Benchmark for LaNi5 (P6/mmm)

Formation energy
- calculated, LDA: -0.274 eV/atom
- measured: -158.9 kJ/mol, or -0.2745 eV/atom (formation enthalpy, 298 K)
- measured: -159 kJ/mol, or -0.275 eV/atom (formation enthalpy, 298 K, aluminium solution calorimetry)

Young's modulus
- calculated, LDA: 179 GPa
- measured: 162.8 GPa (0 K, resonant ultrasound)

Band gap
- calculated, LDA: 0.00 eV
- measured: 0 eV (Haucke compound, a metal, no gap)

Volume
- calculated, LDA: 13.21 Å³/atom
- measured: 14.42 Å³/atom (diffraction)
- measured: 14.42 Å³/atom (diffraction)
- measured: 14.46 Å³/atom (diffraction)

Density
- calculated, LDA: 9.06 g/cm³
- measured: 8.3 g/cm³ (CaCu5 type, X-ray density from lattice constants)
- measured: 8.27 g/cm³ (CaCu5 type, from unit cell)

Bulk modulus
- calculated, LDA: 167 GPa
- measured: 126.8 GPa (single crystal)
- measured: 127 GPa (hexagonal)
- measured: 137.4 GPa (ultrasound)